{"formula": "ordered Hf0.5Ti0.5Si2", "sg": "Amm2", "case": "-2.4% biaxial strain in the (010) plane", "xc": "PBE", "calculated band gap [eV]": 0.00}
{"formula": "AgGaSeS", "sg": "I212121", "experiment": "AgGaSeS (alloy, I-42d): band gap 2.33 eV (nanostructure, UV-vis absorption edge extrapolation)", "xc": "PBE0", "calculated band gap [eV]": 2.29}
{"formula": "FeRhPdSn", "sg": "F-43m", "case": "at 15 GPa", "xc": "PBE", "calculated band gap [eV]": 0.00}
{"formula": "BiSbSeTe2", "case": "free-standing 2D crystal", "xc": "RPBE", "calculated band gap [eV]": 0.75}
{"formula": "B2 MgTl", "sg": "Pm-3m", "case": "-0.75% biaxial strain in the (001) plane", "experiment": "unstrained MgTl (Pm-3m): band gap 0 eV (a metal, no gap)", "xc": "PBEsol", "calculated band gap [eV]": 0.00}
{"formula": "GeS2Sc2Te2", "sg": "I-4m2", "xc": "PBE", "calculated band gap [eV]": 0.40}
{"formula": "ordered Cd0.5Mg0.5S", "sg": "R3m", "xc": "PBEsol+D3", "calculated band gap [eV]": 1.71}
{"formula": "SnPtS2Se2", "case": "sheet", "xc": "PBE0@PBE", "calculated band gap [eV]": 2.30}
{"formula": "ordered Hf0.25Zr0.75N", "sg": "P-3m1", "case": "P-3m1 order with 12% unlike pairs", "xc": "PW91", "calculated band gap [eV]": 0.00}
{"formula": "ordered AgCl0.5Br0.5", "sg": "R-3m", "xc": "GFN1-xTB (tight binding)", "calculated band gap [eV]": 1.79}
{"formula": "BrI2K3", "sg": "P-3m1", "xc": "HSE06", "calculated band gap [eV]": 4.52}
{"formula": "skutterudite iridium triphosphide", "sg": "Im-3", "xc": "HSEsol", "calculated band gap [eV]": 0.67}